When GeSc2Se2Te2 (space group R3m) ((0001) biaxial strain, ε = +1%) is calculated with rVV10, the density of states within about 0.2 eV of the Fermi level is 0.243 states/eV per atom, the energy relative to the unstrained cell is 1.619 meV/atom and the mean in-plane stress, positive in tension is 0.913 GPa. We ran GGA-PBEsol on ordered LiCl0.8Br0.2 (space group I4/mmm) (P = 12 GPa) and found that its lowest optical phonon at the zone centre (negative if imaginary) is 75.54 cm⁻¹. We ran GGA-PBEsol on a two-dimensional (2D) nanosheet of ZnSnO2 (zinc tin oxide) (remark: doubtful) and found that its ionization potential is 5.16 eV. When Al5NP2As2 (space group R3m) is calculated with GFN1-xTB (tight binding), the volume is 19.7 Å³ per atom. When NbWMo2Te8 (space group P-6m2) is calculated with r²SCAN, the density of states within about 0.4 eV of the Fermi level is 0.261 states/eV per atom. We ran GGA-PBE on ordered PbZnSe0.5S0.5Te (space group P3m1) and found that its formation energy is -0.42 eV per atom. When InTe (indium telluride) (space group C2/m) is calculated with PBE+D3(BJ), the shortest distance from In to another atom is 2.854 Å. We ran EAM (force field) on intermetallic W4Ta3 (space group C2/m) (remark: without LO-TO splitting) and found that its highest zone-center phonon frequency is 195 cm⁻¹. When AgAuF4 (space group I4/mcm) (+2% biaxial strain in the (001) plane) is calculated with GGA-PBEsol, the energy relative to the unstrained cell is 1.370 meV/atom and the mean in-plane stress, positive in tension is 1.042 GPa. When ordered PbTi0.5Zr0.5O3 (space group P4/mcc) is calculated with r²SCAN (remark: doubtful: it includes the strain energy of another functional's geometry), the formation energy is -2.60 eV per atom. When PbHfO2S (space group P4/mmm) (P = 3 GPa) is calculated with r²SCAN (remark: doubtful), the hole mass (harmonic mean over directions) is 0.287 m_e. When PbVO3 (lead vanadium oxide) (space group P4mm) is calculated with r²SCAN, the theoretical band gap is 1.06 eV. We ran SevenNet-0 (machine-learned potential) on RuPdGeSi (space group Pmn21) and found that its volume is 15.0 Å³ per atom. We ran PET-OMAD-S (machine-learned potential) on KAgO (potassium silver oxide) (space group I4/mmm) and found that its shear modulus (Hill average) is 12.69 GPa, its Young's modulus (Hill average) is 33.50 GPa, its elastic constant C11 is 54.90 GPa, its elastic constant C12 is 26.29 GPa, its elastic constant C13 is 15.66 GPa and its elastic constant C33 is 54.86 GPa. Measurements on unstrained Li2WO4 (R-3) find an optical gap of 3.5 eV (indirect-transition Tauc fit, Kubelka-Munk Tauc plot). We ran HSE06@PBE on Li2WO4 (lithium tungsten oxide) (space group Fd-3m) ((001) biaxial strain, ε = -2.4%) and found that its theoretical band gap is 6.43 eV. We ran GGA-PBE on AgWO3 (silver tungsten oxide) (space group Pm-3m) and found that its formation energy is -1.49 eV per atom. We ran MACE-MPA-0+D3(BJ) (machine-learned potential) on ordered Cs0.5Rb0.5PbBr3 (space group P4/mmm) and found that its volume is 41.7 Å³ per atom. Experimentally, CoF2 (P42/mnm) has an ordered moment of 2.57 μB (rutile, powder, for Co, neutron diffraction). When rutile-type CoF2 is calculated with HSEsol, the largest spin moment on one atom is 2.765 μB. When β-Y2Si2O7 (space group C2/m) is calculated with MACE-MPA-0 (machine-learned potential), the elastic Debye temperature is 539.4 K. When ordered GeS0.25Se0.75 (space group Cm) is calculated with DFT-LDA, the mean electron effective mass is 0.22 electron masses. We ran vdW-DF-cx on ScInN2 (space group R-3m) and found that its mean electron effective mass is 0.66 electron masses. When ordered Mg0.5Zn0.5Si0.5Ge0.5O3 (space group R3) is calculated with PET-OMat-S (machine-learned potential), the volume is 9.7 Å³ per atom. We ran MACE-MPA-0 (machine-learned potential) on ordered InP0.5As0.25Sb0.25 (space group P-4m2) (remark: without LO-TO splitting) and found that its highest zone-center phonon frequency is 296 cm⁻¹. When Ti4Ni3P8 (space group P-4m2) (-2.4% biaxial strain in the (001) plane, other dimensions held) is calculated with GGA-PBE, the density of states within about 0.4 eV of the Fermi level is 0.444 states/eV per atom, the energy relative to the unstrained cell is 19.91 meV/atom and the mean in-plane stress, positive in tension is -9.367 GPa.